1. AlSc<sub>4</sub>YN<sub>6</sub> (Pm, no. 6), neutral Y on the Sc site (Y<sub>Sc</sub>) (site 1 of 4), supercell size: 24 atoms: hybrid DFT (HSE06) calculated maximum bandgap in the neighbourhood of the Fermi energy 1.217 eV, calculated energy gap between occupied and unoccupied states 1.217 eV
2. Ca2VN3 (Cmc21), neutral N interstitial, 36-atom cell, from the pure elements: DFT (r2SCAN) E<sub>form</sub> 1.73 eV
3. Nb<sub>2</sub>Si<sub>3</sub>C<sub>5</sub> (P3m1, no. 156): HSEsol electronic density of states near the Fermi level (within about 0.4 eV) 0.270 states/eV per atom
4. Au<sub>3</sub>RhNi<sub>2</sub>Ag<sub>6</sub> (Cmmm, no. 65): PET-OMat-S (machine-learned potential) polycrystalline shear wave velocity 1.623 km/s, θ<sub>D</sub> from elastic constants 214.8 K
5. Ga3Al5N7As (Cm), neutral Ga vacancy (site 1 of 3), 32-atom cell, from the pure elements: PET-OMat-S (machine-learned potential) E<sub>form</sub> 1.73 eV
6. Mg<sub>2</sub>BrI<sub>3</sub> (Pm, no. 6), isolated sheet, layer count 1: rVV10 formation energy -1.41 eV/atom
7. Pd<sub>4</sub>RhY<sub>5</sub>(101) surface (P4/mmm, no. 123), 6.8 Å thick: r2SCAN+rVV10 work function φ 3.67 eV
8. chalcopyrite magnesium silicon arsenide (I-42d, no. 122), Cl on the As site (Cl<sub>As</sub>), with 3.12% chlorine: HSE06+SOC (remark: doubtful: the cell's symmetry or starting geometry may have kept it from a lower structure) calculated maximum bandgap in the neighbourhood of the Fermi energy 0.878 eV, calculated energy gap between occupied and unoccupied states 0.878 eV, total spin magnetic moment of the cell 1.997 Bohr magnetons, maximum site-projected spin moment 0.235 Bohr magnetons; vs expt.: undoped MgSiAs2 (I-42d): band gap = 1.83 eV
9. sodium manganese trichloride (R-3, no. 148), Al on the Mn site (Al<sub>Mn</sub>), 1 out of 6: PET-OMat-S (machine-learned potential) substitutional energy 0.24 eV
10. NiNbAs(001) surface (Pnma, no. 62), 3.6 Å thick: DFT (r2SCAN) surface energy 1.72 J/m^2
11. Fe2CoGe (F-43m), Li substituting for Ge, 1 in 8: DFT (LDA) (remark: doubtful: it includes the strain energy of another functional's geometry) substitutional energy 1.20 eV
12. chrome carbide(110) surface (Cmcm, no. 63), 8.0 Å thick: hybrid DFT (HSE06) calculated electronic band gap 0.00 eV; vs expt.: bulk Cr3C2 (Pnma): band gap = 0 eV (metallic, no gap)
13. MgAg2SiTe4 (I-42m): DFT-PBEsol calculated minimum direct energy gap 0.553 eV
14. Ti5Te (Cmmm), neutral Ti vacancy (site 2 of 3), 36-atom cell, Ti-rich: hybrid DFT (HSE06) (remark: doubtful: it includes the strain energy of another functional's geometry) E<sub>form</sub> 2.13 eV
15. Cu<sub>2</sub>RhBa(11-20) surface (R3m, no. 160), 8.6 Å thick: r2SCAN+SOC work function φ 3.01 eV
16. MnFeAs (P-62m), (10-10) surface, 16.1 Å film: DFT-PBEsol surface energy 1.89 J/m^2